{"formula": "ordered Sn0.5Ge0.5Sb2Se4", "sg": "Cm, no. 8", "xc": "SevenNet-0 (machine-learned potential)", "volume [Å³ per atom]": 29.4}
{"formula": "Pb6O", "sg": "P-31c, no. 163", "case": "under biaxial strain of -2% in the (0001) plane", "xc": "DFT (PBEsol)", "density of states within about 0.4 eV of the Fermi level [states/eV per atom]": 0.436, "mean in-plane stress, positive in tension [GPa]": -1.209}
{"formula": "2H-SiC", "sg": "P63mc", "case": "started as wurtzite", "xc": "Tersoff (force field)", "volume [Å³ per atom]": 9.8, "observed": "volume 10.34 Å³/atom (diffraction)"}
{"formula": "ordered KCl0.5Br0.5", "sg": "R-3m, no. 166", "case": "+2.25% biaxial strain parallel to (0001), zero out-of-plane strain", "xc": "DFT (PBE)", "lowest optical phonon at the zone centre (negative if imaginary) [cm⁻¹]": 72.04}
{"formula": "ordered Sn0.2Ge0.8Se0.2Te0.8", "sg": "Cm, no. 8", "xc": "DFT (PBEsol)", "calculated band gap [eV]": 0.29}
{"formula": "FeZnSSe", "sg": "Cm, no. 8", "case": "+2.4% biaxial strain parallel to (001), zero out-of-plane strain", "xc": "vdW-DF-cx", "net moment [μB per atom]": 0.00}
{"formula": "ordered GaTe0.5Se0.5", "sg": "P4/mmm, no. 123", "xc": "DFT (r2SCAN)", "remark": "doubtful", "density of states within about 0.2 eV of the Fermi level [states/eV per atom]": 0.391, "mean Fermi velocity [10⁵ m/s]": 8.362}
{"formula": "CuIn2Sn2", "sg": "C2/c, no. 15", "case": "-4.5% uniaxial strain parallel to [010]", "xc": "DFT (PBEsol)", "volume [Å³ per atom]": 22.5}
{"formula": "cubic strontium stannate", "sg": "Pm-3m, no. 221", "xc": "PBE0@PBE", "calculated band gap [eV]": 3.89, "observed": "SrSnO3 (Pnma): band gap 4.1 eV"}
{"formula": "BaSrHf2O6", "sg": "P4/mmm", "xc": "DFT (PBEsol)", "calculated smallest direct gap [eV]": 3.930}
{"formula": "TaV2N3", "sg": "P-6m2, no. 187", "case": "lattice parameters set to TaNb2N3 values", "xc": "DFT (PBE)", "mean distance to the nearest neighbour [Å]": 2.222, "mean distance from the V site to its 6 nearest neighbours [Å]": 2.211}
{"formula": "Mn2Fe2PdNi3", "sg": "P4mm, no. 99", "case": "-1.5% uniaxial strain parallel to [001]", "xc": "DFT (PBEsol)", "calculated band gap [eV]": 0.00}
{"formula": "argutite (germania)", "case": "10 GPa", "xc": "r2SCAN+D3(BJ)-ATM", "lowest optical phonon at the zone centre (negative if imaginary) [cm⁻¹]": 145.6, "mean electronic relative permittivity": 3.875, "long-wavelength refractive index (mean over directions)": 1.969, "birefringence (extraordinary less ordinary index)": 0.081, "observed": "GeO2 (P42/mnm) at ambient pressure: electronic permittivity 4.1 (in the basal plane); GeO2 (hexagonal, P3121) at ambient pressure: size of the birefringence 0.04; GeO2 (tetragonal, rutile, P42/mnm) at ambient pressure: refractive index 2.05"}
{"formula": "ordered Ga2.5Al0.5NP2", "sg": "Cm, no. 8", "case": "-2% uniaxial strain parallel to [010]", "xc": "HSE06@PBE", "calculated band gap [eV]": 0.97}
{"formula": "ZrSSe", "sg": "P3m1, no. 156", "case": "-2.4% uniaxial strain parallel to [11-20]", "xc": "PET-OMAD-S+D3(BJ) (machine-learned potential)", "volume [Å³ per atom]": 21.2}
{"formula": "ordered In0.5Ga0.5N", "sg": "Cm, no. 8", "xc": "DFT (PBEsol)", "lattice constant a [Å]": 12.37, "lattice constant b [Å]": 3.344, "lattice constant c [Å]": 8.011, "density [g/cm³]": 6.619, "mean distance to the nearest neighbour [Å]": 2.010, "β of the conventional cell [°]": 105.1}
{"formula": "MgMnTe2", "sg": "P-3m1, no. 164", "xc": "SCAN", "remark": "not the ground state", "net moment [μB per atom]": 1.25}
{"formula": "ordered ScIn0.5Al0.5O3", "sg": "P-6m2, no. 187", "xc": "SevenNet-l3i5 (machine-learned potential)", "lowest optical phonon at the zone centre (negative if imaginary) [cm⁻¹]": -62.91}
{"formula": "Rh", "sg": "Fm-3m", "xc": "DFT (LDA)", "elastic constant C44 [GPa]": 227.7, "Poisson's ratio (Hill average)": 0.259, "longitudinal speed of sound in a polycrystal [km/s]": 6.652, "transverse speed of sound in a polycrystal [km/s]": 3.792, "elastic Debye temperature [K]": 529.9, "observed": "C44 184.1 GPa (single crystal, 300 K), Poisson's ratio 0.26 (fcc, 298 K, annealed), longitudinal speed of sound 6.19 km/s (fcc, 293 K), transverse speed of sound 3.64 km/s (polycrystal), Debye temperature 480 K (low-temperature value)"}
{"formula": "SrSbSe2F", "sg": "P4/nmm", "case": "+2.4% biaxial strain in the (001) plane", "xc": "revPBE+D3(BJ)", "volume [Å³ per atom]": 24.2}
{"formula": "Sn5Te4", "sg": "I4/mmm, no. 139", "xc": "DFT (PBE)", "density of states within about 0.2 eV of the Fermi level [states/eV per atom]": 0.412}
{"formula": "hexagonal MnCoSi", "case": "lattice parameters set to MnCoGe values", "xc": "DFT (LDA)", "density of states within about 0.2 eV of the Fermi level [states/eV per atom]": 0.882, "spin polarisation near the Fermi level [%]": -19.68, "largest spin moment on one atom [μB]": 2.155, "observed": "unstrained MnCoSi (TiNiSi type, Pnma): ordered moment 2.6 μB (for Mn)"}
{"formula": "ordered Ba0.5Sr0.25Ca0.25TiO3", "sg": "I4/mmm, no. 139", "case": "under biaxial strain of -1% in the (110) plane", "xc": "DFT (LDA)", "remark": "doubtful", "energy relative to the unstrained cell [meV/atom]": 2.828}
{"formula": "Al2Nb", "sg": "Fddd", "xc": "PET-OMat-S (machine-learned potential)", "volume [Å³ per atom]": 17.3}